[DFT (PBE)] Sc₆Co₇Tl₁₆ in I4/mmm: enthalpy of formation = 0.1 eV atom⁻¹
[DFT (PBEsol)] HfZrS₂Se₂ in C2, C2 order with 50% unlike pairs: relative energy taking the C2 atomic ordering with 67% unlike-species pairs as zero = -0.250 meV per atom
[DFT (PBE)] ZrTi3O8 in Cm (remark: doubtful): directionally averaged hole effective mass (harmonic mean) = 4.564 m_e
[LAK] α-caesium chloride, +1.5% biaxial strain in the (001) plane: theoretical direct gap Eg,dir = 5.819 eV; vs experimental value: unstrained CsCl (Pm-3m): band gap 8.3 eV
[DFT (PBEsol)] Ga₆AlP₃As₄ in R3m, +2% biaxial strain in the (0001) plane, other dimensions held: directionally averaged hole effective mass (harmonic mean) = 0.135 m_e, strain energy = 9.311 meV per atom, mean biaxial stress (tension positive) = 3.452 GPa
[DFT (PBEsol)] Sr2CaTi3O9 in P4/mmm: conduction-band effective mass = 0.53 m_e
[DFT (PBE)] CsAuCuBr₃ in Ama2: ρ = 5.045 g/cc, average nearest-neighbor distance ⟨dNN⟩ = 2.691 angstrom, unit-cell edge length a = 6.196 angstrom, cell length b = 14.29 angstrom, unit-cell edge length c = 9.414 angstrom, avg. 1NN shell distance (Br site) = 2.713 angstrom
[DFT (r2SCAN)] ordered Ge₀.₂₅Sn₀.₇₅O₂ in C2/m: directionally averaged hole effective mass (harmonic mean) = 1.452 m_e, Voigt–Reuss–Hill shear modulus = 107.1 GPa, Hill Young's modulus EH = 275.5 GPa, Poisson's ratio (Voigt–Reuss–Hill average) = 0.286, longitudinal acoustic velocity (polycrystalline average) = 7.256 km s⁻¹
[PBE+D3] Ba₂InSbSe₅ in Cmc2₁, -1.5% biaxial strain in the (001) plane: theoretical band gap = 0.9 eV; vs experimental value: unstrained Ba2InSbSe5 (Cmc21): band gap 1.92 eV (powder)
[DFT (LDA)] NiAg in R3̄m, on the lattice of NiCu: electronic density of states near the Fermi level (within about 0.2 eV) = 0.706 states/eV per atom, mean carrier speed at the Fermi energy = 4.100 10⁵ m/s, maximum site-projected spin moment = 0.000 μB
[DFT (PBE)] thortveitite (scandium pyrosilicate) in C2/m: minimum distance from Sc to its nearest neighbors = 2.100 angstrom, longest Sc–X distance (X = first-shell neighbor) = 2.209 angstrom
[DFT (PBE)] GeTaCSn in P3m1, at 12 GPa: theoretical band gap = 0.0 eV
[PBE+D3(BJ)] NbS₂ (niobium(IV) sulfide) in R3m, at 8 GPa: ρ = 5.245 g/cc, average nearest-neighbor distance ⟨dNN⟩ = 2.432 angstrom, min. NN distance for Nb = 2.428 angstrom; vs experimental value: NbS2 (rhombohedral, R3m) at ambient pressure: density 4.4 g/cm³ (298 K)
[DFT (PBEsol)] Cd₃S₂Se in P3m1, -2% biaxial strain in the (10-10) plane: unit-cell edge length c = 20.02 angstrom, ρ = 5.264 g/cc, average nearest-neighbor distance ⟨dNN⟩ = 2.522 angstrom, minimum distance from S to its nearest neighbors = 2.503 angstrom, longest S–X distance (X = first-shell neighbor) = 2.529 angstrom, strain perpendicular to the (101̄0) plane = 2.296 %
[PBEsol0] BAlN₂ in P3m1: theoretical band gap = 6.2 eV
[DFT (PBEsol)] Fe₂CoNi₂ in I4mm, -1.2% uniaxial strain along [001]: mean lateral strain ε_lat = 0.422 %
[optB86b-vdW] WN (tungsten mononitride) in P6₃mc: electronic density of states near the Fermi level (within about 0.2 eV) = 0.705 states/eV per atom, mean carrier speed at the Fermi energy = 3.537 10⁵ m/s
[PET-MAD-S 1.6 (machine-learned potential)] Al₃P₂As in P3m1, +2.25% biaxial strain in the (10-10) plane, other dimensions held: strain energy = 12.14 meV per atom, mean biaxial stress (tension positive) = 3.837 GPa
[DFT (LDA)] Ca₂P in R3̄m: atomic volume = 32 A^3/atom
[PET-MAD-S 1.6 (machine-learned potential)] ordered W₀.₂₅Mo₀.₇₅N in Fmm2 (remark: without LO-TO splitting): highest optical phonon frequency at Γ = 552 cm-1
[DFT (PBE)] GaB₂N₂P in P3m1, at 12 GPa: theoretical band gap = 0.5 eV
[DFT (PBEsol)] In3GaAl2Sb6 in P3m1: unit-cell edge length a = 4.469 angstrom, unit-cell edge length c = 21.89 angstrom, ρ = 5.258 g/cc, average nearest-neighbor distance ⟨dNN⟩ = 2.704 angstrom, minimum distance from Al to its nearest neighbors = 2.655 angstrom, longest Al–X distance (X = first-shell neighbor) = 2.709 angstrom
[DFT (PBE)] RuCoNiSi₆ in P3m1, at 20 GPa: theoretical band gap = 0.0 eV
[optB86b-vdW] ScNbSe4 in P-6m2, +2.4% biaxial strain in the (0001) plane: electronic density of states near the Fermi level (within about 0.2 eV) = 1.183 states/eV per atom